Calculated properties

Within DFT-PBE, In2B2P3Sb (Cmm2) is found to have a V/N of 20 Å^3/atom.
Within PET-OMAD-S (machine-learned potential), TaRu2Al intermetallic (P4/mmm) (+1.5% uniaxial deformation along [100]) is found to have a V/N of 14 Å^3/atom.
Within SevenNet-l3i5 (machine-learned potential), Ti3AlN (titanium aluminum nitride) (Pm-3m) (+3% uniaxial deformation along [110]) is found to have a V/N of 14 Å^3/atom.
Within DFT (LDA), Ti2W3Cu intermetallic (C2) (at 12 GPa) is found to have a V/N of 14 Å^3/atom.
sodium lanthanum titanate (P4/mmm) was studied in SevenNet-0 (machine-learned potential), where its V/N equals 12 Å^3/atom.
Co2Ni3Si10 (cobalt nickel silicide) (I4/mmm) (under biaxial strain of -1.5% in the (001) plane) was studied in GFN1-xTB (tight binding), where its V/N equals 14 Å^3/atom.
CrWN2 (chromium tungsten nitride) (P3m1) (P3m1 chemical order, 6% hetero-pairs) was studied in DFT-PBEsol, where its V/N equals 9 Å^3/atom.
AlBAs2 (P-4m2) was studied in DFT-PBEsol, where its V/N equals 18 Å^3/atom.
Within DFT-PBEsol, InSc3O6 (indium scandium oxide) (R3) is found to have a V/N of 12 Å^3/atom.
Sr2InTaO6 (strontium indium tantalum oxide) (Fm-3m) was studied in DFT-PBEsol, where its V/N equals 14 Å^3/atom. Experimentally, it has a volume of 13.84 Å³/atom (diffraction).
Within GFN1-xTB (tight binding), InGa2N3 (Cmc21) (-1.5% uniaxial strain along [100]) is found to have a V/N of 14 Å^3/atom.
Within DFT-PBE, ordered In0.5Ga0.5P (Pmn21) (under biaxial strain of -0.75% in the (001) plane) is found to have a V/N of 23 Å^3/atom.
Within MACE-MPA-0 (machine-learned potential), tetragonal PbTiO3 (P4mm) is found to have a V/N of 14 Å^3/atom. Measurements on PbTiO3 (P4mm) find a volume of 12.63 Å³/atom (diffraction).
Within DFT-PBE, PbTiO4 (lead titanium oxide) (Cmmm) is found to have a V/N of 13 Å^3/atom.
copper monoxide (P42/mmc) was studied in DFT-PBEsol, where its V/N equals 11 Å^3/atom. Measurements on CuO (C2/c) find a volume of 10.13 Å³/atom (diffraction).
hexagonal Ni2In (P63/mmc) was studied in PET-MAD-S 1.6 (machine-learned potential), where its V/N equals 14 Å^3/atom. In the lab, it shows a volume of 12.97 Å³/atom (diffraction).